First-principles data

Mn₂CrTaO₆ (R3)
functional: r²SCAN+U
formation energy from the elements: -2.53 eV atom⁻¹

thorium triselenide (ThSe₃) (P2₁/m)
functional: rev-vdW-DF2
V/N: 28.9 Å^3/atom

K4BeP2 (R-3m)
functional: G₀W₀@r²SCAN
theoretical direct–fundamental quasiparticle gap difference (G₀W₀, electron–hole interaction neglected): 0.02 eV

elpasolite Rb₂NaBiF₆
functional: HSEsol
theoretical electronic band gap: 6.30 eV

La₂PoI₂ (P3̄m1)
functional: DFT-PBE
formation energy from the elements: -1.36 eV atom⁻¹

RbTa(PO₄)₂ (C2/m)
functional: hybrid DFT (HSE06)
theoretical minimum vertical gap between the valence and conduction bands: 5.20 eV

LaMn₄Sn₂ (P4₂/mnm)
functional: DFT (r2SCAN)
largest site-resolved magnetic moment: 4.02 Bohr magnetons
volume magnetization μ_0M: 0.00 T
absolute value of the spin polarization at E_F: 0.0 %
ferromagnetic stabilization energy relative to the lowest competing magnetic order: -121 meV per magnetic atom

Rb₂AgVO₄ (Fddd)
functional: DFT-PBE
V/N: 21.7 Å^3/atom

Y₂Cu₁₇ (R3̄m)
functional: DFT (r2SCAN)
V/N: 13.4 Å^3/atom

spinel cadmium chromite, element: Cr
functional: PBEsol+U+V (U and V by linear response)
maximum atomic moment m_max within PBEsol+U+V: 2.54 Bohr magnetons

YbCoGa5 (P4/mmm)
functional: DFT (r2SCAN)
theoretical electronic band gap: 0.00 eV
measured: band gap 0 eV (a metal, no gap)

Sr₃CuO₂F₄ (P4/mmm)
functional: DFT (r2SCAN)
ρ: 4.87 g/cc
energy relative to competing phases: 19 meV per atom
atomisation energy per atom: 5.15 eV atom⁻¹

SrCuIO₆ (R3)
functional: r²SCAN+rVV10
theoretical electronic band gap: 0.71 eV

cesium nitrate (CsNO₃) (R3̄m), spin polarisation off
functional: r²SCAN+rVV10
ρ: 3.51 g/cc
atomisation energy per atom: 3.92 eV atom⁻¹
measured: CsNO3 (P31): density 3.66 g/cm³ (298 K)

lanthanum metaborate (LaB₃O₆) (P1)
functional: DFT (r2SCAN)
magnetic moment: 0.00 μ_B/atom

MgAu₂RhO₄ (P2/m)
functional: DFT (r2SCAN)
remark: the magnetic order is undecided
magnetic moment: 0.05 μ_B/atom